{"formula": "BaNbS3", "sg": "P63/mmc", "xc": "r2SCAN meta-GGA", "G [GPa]": 13, "E-modulus [GPa]": 36}
{"formula": "monoclinic Cu2Ta2O7", "sg": "C2/c", "xc": "r²SCAN+U", "atomic volume [Å³/atom]": 13.6}
{"formula": "triclinic Sr5Ti5O13 (1 -1 0) surface", "sg": "P-1", "xc": "r2SCAN meta-GGA", "surface formation energy [J/m²]": 1.10}
{"formula": "ScCdIn2", "sg": "P4/mmm", "xc": "DFT (PBEsol)", "square-wire resistivity ρ (w = 8 nm, T = 300 K) [micro-ohm cm]": 25.2}
{"formula": "trigonal Na2ZrN2", "sg": "P-3m1", "xc": "rev-vdW-DF2", "atomic volume [Å³/atom]": 17.1}
{"formula": "CuCd2GaTe4", "sg": "I-4", "case": "temperature: 300, bands: hse06, carriers: holes, doping: 19", "xc": "strained cells' levels (r²SCAN, without spin-orbit coupling)", "valence-band deformation potential [eV]": 1.9}
{"formula": "orthorhombic Lu3AlO6", "sg": "Cmc2_1", "xc": "r²SCAN+rVV10", "static dielectric constant": 12.7}
{"formula": "tetragonal CuIn2AsS2", "sg": "I-4m2", "xc": "Boltzmann equation in r²SCAN", "remark": "without scattering by electrons", "ratio of largest to smallest principal lattice thermal conductivity at 300 K from the phonon Boltzmann equation at the r²SCAN level": 1.37, "lattice contribution to the thermal conductivity along the least conducting axis at 300 K, calculated by solving the BTE with the r²SCAN functional [W/(m K)]": 4.95, "isotropic average of the lattice thermal conductivity tensor at 300 K (Boltzmann transport, r2SCAN meta-GGA) [W/(m K)]": 6.15}
{"formula": "orthorhombic KZrSnF7", "sg": "Pnma", "xc": "PBE0", "remark": "without LO-TO splitting", "highest optical phonon frequency at Γ [cm^-1]": 580}
{"formula": "K2Ca(CO3)2", "sg": "R-3m", "measured": "volume 13.83 Å³/atom (diffraction)", "xc": "rev-vdW-DF2", "atomic volume [Å³/atom]": 13.7}
{"formula": "hexagonal Zn2TiON2 (21-30) surface", "sg": "P6_3mc", "xc": "r2SCAN meta-GGA", "surface formation energy [J/m²]": 1.58}
{"formula": "Ca4ZnO5", "sg": "I4", "xc": "ensemble Monte Carlo (on r²SCAN's valleys corrected by HSE06)", "electron ⟨v⟩ over the first 50 nm travelled at F = 300 kV/cm [10⁷ cm/s]": 1.05, "drift velocity of electrons in an electric field of 300 kV/cm [10⁷ cm/s]": 1.08}
{"formula": "orthorhombic BaHo2NiO5", "sg": "Immm", "xc": "r²SCAN+U", "phonon mean free path at 50% cumulative lattice thermal conductivity at 300 K (BTE, r2SCAN+U) [nm]": 10.8, "four-phonon contribution to the total scattering rate of heat-carrying phonons at 300 K (BTE, r2SCAN+U) [%]": 10.0}
{"formula": "trigonal Th2N2S (01-11) surface", "sg": "P-3m1", "xc": "r²SCAN+rVV10", "surface formation energy [J/m²]": 1.09}
{"formula": "CuAu-I ordered InGaAs2", "sg": "P-4m2", "measured": "In0.5Ga0.5As (alloy, F-43m): thermal conductivity 0.05 W/(cm K) (polycrystal, lattice part, minimum of the alloy series)", "xc": "Boltzmann equation in r²SCAN+rVV10", "wave-like tunneling fraction of the lattice thermal conductivity at 300 K from the Boltzmann transport equation with r2SCAN [%]": 0.25, "ratio of largest to smallest principal lattice thermal conductivity at 300 K from the phonon Boltzmann equation at the r²SCAN level": 1.14, "lattice contribution to the thermal conductivity along the least conducting axis at 300 K, calculated by solving the BTE with the r²SCAN functional [W/(m K)]": 19.13, "average phonon linewidth-to-frequency ratio at 300 K from the Boltzmann transport equation with r2SCAN [%]": 0.83, "r²SCAN+rVV10 κl,avg at T = 300 K [W/(m K)]": 20.9}
{"formula": "orthorhombic MgZn2S3", "sg": "Cmc2_1", "xc": "r2SCAN meta-GGA", "atomic volume [Å³/atom]": 20.6}